We ran PET-OMat-S (machine-learned potential) on Au4AgPdSn2 (space group R3m, no. 160) and found that its formation energy is -0.1 eV/atom.
When AlB2-type NbB2 (space group P6/mmm) (+2.4% biaxial strain in the (0001) plane) is calculated with DFT-PBEsol, the average DOS within approximately ±0.2 eV of the Fermi level is 0.308 states/eV per atom, the ⟨v_F⟩ is 8.483 10⁵ m/s, the strain energy is 18.40 meV per atom and the ⟨σ_∥⟩ (tension positive) is 13.49 GPa.
We ran PET-OMat-S (machine-learned potential) on ordered Sc0.25In0.25Al0.5N (space group P2/m, no. 10) and found that its formation energy is -0.9 eV/atom.
When Cd3B2Sn3C2 (space group P-6m2, no. 187) is calculated with PET-OMAD-S (machine-learned potential), the modulus of rigidity (Hill average) is 31.86 GPa, the Young's modulus (Voigt–Reuss–Hill average) is 85.16 GPa, the elastic stiffness constant C11 is 144.5 GPa, the elastic stiffness constant C12 is 74.86 GPa, the elastic stiffness constant C13 is 54.48 GPa and the elastic stiffness constant C33 is 129.4 GPa.
We ran DFT-PBEsol on ordered Ge0.5Si0.5O2 (space group Cc, no. 9) (-1% biaxial strain in the (100) plane) (remark: doubtful) and found that its direction-averaged hole mass m_h (harmonic mean) is 6.003 m0.
We ran DFT-r2SCAN on VO2 (space group I4/mmm, no. 139) and found that its average volume per atom is 23 Å³ per atom. Experimentally, VO2 (P21/c) has a volume of 9.79 Å³/atom (diffraction).
When beta-GaTe is calculated with r2SCAN+D3(BJ)-ATM, the average volume per atom is 31 Å³ per atom. Experiment gives GaTe (C2/m) a volume of 29.94 Å³/atom (diffraction).
When ordered Al0.25In0.75N (space group Cm, no. 8) is calculated with DFT-PBEsol, the calculated electronic band gap is 0.4 eV.
We ran DFT-PBEsol on In3AlO6 (space group R3) (-3.6% biaxial strain in the (0001) plane) and found that its frequency of the lowest Γ-point optical mode (negative values denote imaginary frequencies) is 134.7 1/cm.
When a free-standing 2D crystal of Sb2SeTe2 (+2.4% biaxial strain in its plane) is calculated with DFT-HSE06, the electron affinity (EA) is 4.7 eV.
We ran DFT-PBE on ordered NiSi0.25Ge0.75 (space group Pm, no. 6) (+2% biaxial strain in the (001) plane) and found that its a-axis length is 5.465 Å, its unit-cell edge length b is 3.506 Å, its lattice constant c is 5.688 Å, its density is 7.325 g/cc, its nearest-neighbor distance averaged over all atoms is 2.353 Å and its shortest Ge–X distance (X in the first shell) is 2.360 Å.
When InGa4N4Sb (space group R3m, no. 160) is calculated with DFT-PBEsol, the average volume per atom is 15 Å³ per atom.
When MoReSe4 (space group P-6m2, no. 187) is calculated with DFT (LDA), the average volume per atom is 19 Å³ per atom.
We ran DFT-r2SCAN on Mg2NF (space group P-3m1, no. 164) and found that its average volume per atom is 12 Å³ per atom. Measurements on Mg2NF (I41/amd) find a volume of 11.00 Å³/atom (diffraction).
We ran PET-OMat-S (machine-learned potential) on FeRhPdNi (space group Pmmm, no. 47) and found that its modulus of rigidity (Hill average) is 83.28 GPa, its Young's modulus (Voigt–Reuss–Hill average) is 212.5 GPa, its isotropic Poisson ratio (VRH) is 0.276, its isotropic aggregate V_P is 5.147 km s⁻¹, its speed of sound (shear waves, polycrystal) is 2.863 km s⁻¹ and its Debye temperature from elastic constants is 401.3 K.
When ordered Ta0.5Nb0.5N (space group P-62m, no. 189) (+1.5% shear strain between [1-100] and [0001]) is calculated with DFT-PBE, the nearest-neighbor distance averaged over all atoms is 2.222 Å, the shortest N–X distance (X in the first shell) is 2.221 Å and the maximum first-shell bond length around nitrogen is 2.253 Å.
When NbMo3Te8 (space group P-6m2, no. 187) is calculated with rev-vdW-DF2, the average volume per atom is 26 Å³ per atom.
We ran DFT-PBEsol on HfTi3S8 (space group P4/mmm) (at 5 GPa) and found that its a-axis length is 4.169 Å, its lattice constant c is 11.79 Å, its density is 4.687 g/cc, its nearest-neighbor distance averaged over all atoms is 2.544 Å and its Ti-site bond length averaged over the 8 nearest neighbours is 2.540 Å.
When MnMo2CoGe2 (space group P3m1, no. 156) is calculated with DFT-PBEsol, the average DOS within approximately ±0.2 eV of the Fermi level is 0.645 states/eV per atom, the DOS spin polarization near E_F is 0.52 % and the maximum site-projected spin moment is 2.616 μ_B.
When TiWO5 (space group Amm2) (-2.4% biaxial strain in the (001) plane) is calculated with PET-OMat-S (machine-learned potential), the average volume per atom is 13 Å³ per atom.
We ran DFT-PBE on CuAlO2 (space group P4mm, no. 99) and found that its average volume per atom is 11 Å³ per atom. Measurements on CuAlO2 (R-3m) find a volume of 10.04 Å³/atom (diffraction).
We ran DFT-PBEsol on CoNi3 (space group R-3m, no. 166) and found that its average volume per atom is 10 Å³ per atom.
We ran SevenNet-0 (machine-learned potential) on PdPtZn2 (space group P4/mmm) and found that its average volume per atom is 15 Å³ per atom.
When CsSnI3 (space group Pm-3m, no. 221) (on the lattice of CsSnBr3) is calculated with DFT-r2SCAN, the nearest-neighbor distance averaged over all atoms is 3.163 Å and the I-site bond length averaged over the 2 nearest neighbours is 2.921 Å.
We ran PET-OMat-S (machine-learned potential) on Ni4GeSi3 (space group R3) (+3% biaxial strain in the (10-10) plane) and found that its strain energy is 13.12 meV per atom and its ⟨σ_∥⟩ (tension positive) is 5.729 GPa.
We ran PBE+U on Li2TaAsO6 (space group R-3, no. 148) (on the lattice of Li2TaNbO6) and found that its calculated electronic band gap is 2.2 eV.
We ran DFT-PBE on GaAlAs2 (space group P3m1) and found that its modulus of rigidity (Hill average) is 38.67 GPa, its Young's modulus (Voigt–Reuss–Hill average) is 96.44 GPa, its elastic stiffness constant C11 is 120.8 GPa, its elastic stiffness constant C12 is 41.09 GPa and its elastic stiffness constant C13 is 27.61 GPa.
When Ba3Al2Sn2 (space group Immm, no. 71) is calculated with DFT-PBEsol, the formation energy is -0.5 eV/atom.
We ran rigid-ion Morse (force field) on MgZnO2 (space group P3m1) (-1% uniaxial strain along [0001]) and found that its average volume per atom is 12 Å³ per atom.
When AlB3N4 (space group Pmm2, no. 25) is calculated with DFT (LDA), the formation energy is -1.3 eV/atom.
We ran DFT-PBE on Mg2Cd2Zn3Se7 (space group R3m, no. 160) and found that its average volume per atom is 26 Å³ per atom.
We ran PBE+D3 on SiO2 (space group P6322, no. 182) (+1.5% biaxial strain in the (11-20) plane, other dimensions held) (remark: doubtful) and found that its direction-averaged hole mass m_h (harmonic mean) is 1.748 m0.